DFT results

At the PBEsol0 level, BiAsFeAlO6 (space group #146) shows a magnetic moment of 0.50 μB per atom. According to GGA-PBE, Zn6TeSO4 (space group Cm) has a volume of 15.6 Å³ per atom. At the GGA-PBEsol level, the (0001) surface of Ni2In3 (space group P-3m1) (5.3 Å film) shows a work function of 4.48 eV. At the GGA-PBEsol level, a neutral vacant O site (Va_O) (next to 2 Zr) in ordered Hf0.5Zr0.5O2 (space group #115) (24-atom host supercell, chemical potentials taken from the elemental phases) shows a formation energy of 6.06 eV. According to GGA-PBE, a (001)-oriented surface of rock-salt NaCl (8.4 Å thin film) has a surface energy of 0.14 J/m². As measured, the (001) surface of NaCl (Fm-3m) has a surface energy of 0.3 J/m² ((001) face, extrapolated to 0 K, cleavage or contact angle). According to GGA-PBE, a neutral vacant Cd site (Va_Cd) in ordered Cd0.5Zn0.5Te (space group #115) (32-atom host supercell, chemical potentials taken from the elemental phases) (remark: doubtful: it includes the strain energy of another functional's geometry) has a formation energy of 1.89 eV. At the HSE06@PBE level, the (0001) surface of β-Si3N4 (space group P63/m) (5.8 Å film) shows a theoretical smallest direct gap of 3.724 eV. Measurements on bulk Si3N4 (cubic spinel, Fd-3m) find a band gap of 4.8 eV (powder, soft X-ray absorption and emission spectroscopy). According to r2SCAN+D3(BJ)+SOC, a (110)-oriented surface of TaGaO4 (space group #141) (9.1 Å thin film) has an electron affinity of 3.98 eV. According to PET-MAD-S 1.6 (machine-learned potential), Zn on the Cu site (Zn_Cu) in Al3CuTi (space group #156) (substitution level 1/6) has a substitution energy of 0.34 eV. According to GGA-PBEsol, a (11-20)-oriented surface of LaSr (space group #187) (5.8 Å thin film) has a mean distance to the nearest neighbour of 3.654 Å, a distance between the film's outermost nuclei of 4.563 Å and a shortest distance between two atoms of 3.337 Å. According to GGA-PBEsol, a neutral Se antisite on the S site (Se_S) in a sheet of WSSe (periodic cell with 36 atoms) (remark: doubtful) has an electron affinity of 4.08 eV. According to rev-vdW-DF2, a two-dimensional (2D) nanosheet of ordered WS1.5Se0.5 (space group #6) (layer number N = 1) has a hole mass (harmonic mean over directions) of 0.438 m_e.